Calculated properties

CHGNet 0.3.0+D3(BJ) (machine-learned potential) run on zirconium trisulphide [P2_1/m, no. 11] finished: mean atomic volume = 20.0 Å3/atom
hybrid DFT (HSE06) run on antiperovskite CNi3Zn, Li_Zn, 1 in every 8 substituted finished: energy of substitution = -0.18 eV
r2SCAN+D3(BJ) run on Mo2Se6Ta [Cm, no. 8] finished: unit cell dimension a = 17.48 Å, lattice parameter b = 3.365 Å, lattice parameter c = 6.663 Å, theoretical density = 7.502 g/cm3, ⟨dNN⟩ = 2.537 Å, lattice angle β of the conventional cell = 107.1 deg
DFT (LDA) run on LuS6ScY2 [C2/m, no. 12] finished: ΔH_mix relative to YLuS3 (Cmcm) and YScS3 (Cmcm) = 1.430 meV atom⁻¹
DFT (r2SCAN) run on As4S3Sc8 [C2/m, no. 12] finished: E_f = -1.72 eV atom⁻¹
DFT (r2SCAN) run on Si2Ti2V [P4/mbm, no. 127], Ge_Si, 1 in every 12 substituted finished: unit cell dimension a = 6.459 Å, lattice parameter c = 3.483 Å, average nearest-neighbor distance at the 9-coordinate dopant site = 2.577 Å, change in cell volume per atom = 0.479 %
HISS run on CrF6Tl2 [P-3m1, no. 164], (10-11) surface, 10.4 Å thin film finished: calculated E_gap = 2.79 eV
PET-OMat-S (machine-learned potential) run on PuRu [Pm-3m, no. 221] finished: mean atomic volume = 19.2 Å3/atom; vs expt.: volume = 19.03 Å³/atom (diffraction)
DFT (LDA) run on Ge6SnSe8, neutral Ge vacancy in a sheet, 30-atom cell finished: E_vac − E_CBM = 4.94 eV
hybrid DFT (HSE06) run on Al2CdIn5Sb8 [P-4, no. 81], middle impurity pair finished: calculated widest gap in the density of states around EF = 0.684 eV, calculated E_gap (HOMO-LUMO) = 0.000 eV
LC-ωPBE run on AgF6KRu [P312, no. 149] finished: calculated E_gap (HOMO-LUMO) = 8.535 eV, maximum local spin moment = 1.425 μ_B
r2SCAN-L run on Ti2Rh [I4/mmm], (001) surface, 9.7 Å film finished: work function φ = 4.10 eV
DFT-PBEsol run on neptunium diarsenide [P4/nmm, no. 129], (100) surface, 9.8 Å thin film finished: work function φ = 3.90 eV
BEEF-vdW run on Cu3O5Sr2 [Cmmm, no. 65], Rb_Sr, 1 in every 8 substituted finished: electronic density of states near the Fermi level (within about 0.4 eV) = 0.287 states/eV per atom
B1WC run on Ca4TiN4 [P-1], As substituting for N (site 2 of 4), 1 in 16 finished: calculated widest gap in the density of states around EF = 2.252 eV, calculated E_gap (HOMO-LUMO) = 2.252 eV
r2SCAN+SOC run on Ta10Ge7 [P-31m], Zn substituting for Ge (6-fold site), 1 in 14 finished: electronic density of states near the Fermi level (within about 0.4 eV) = 0.416 states/eV per atom